Formula & Space group & System & Method & Remark & Result & experiment \\
\hline
KO3Cl phase II & - & - & HSE06@PBE & - & calculated minimum vertical band gap 6.761 eV & KO3Cl (P21/m): band gap = 8.0 eV (reflection and photoemission yield spectra) \\
Sc3Al2N5 & R-3m & -4.5% biaxial strain in the (0001) plane & GGA-PBE & - & total energy per atom referenced to zero strain 75.54 meV/atom; average in-plane stress (σ_xx + σ_yy)/2 (tensile > 0) -28.00 GPa & - \\
Ti2ZrPb3O9 & P4mm & ε_biax = +1.5% in the (001) plane & SevenNet-l3i5 (machine-learned potential) & doubtful: it relaxed to a cell whose proportions differ from the given one's by over 8% & V/N 14.2 Å³ per atom & - \\
WMoO6 & Pmm2 & +2% biaxial strain in the (010) plane & GGA-PBEsol & - & calculated minimum vertical band gap 0.677 eV & - \\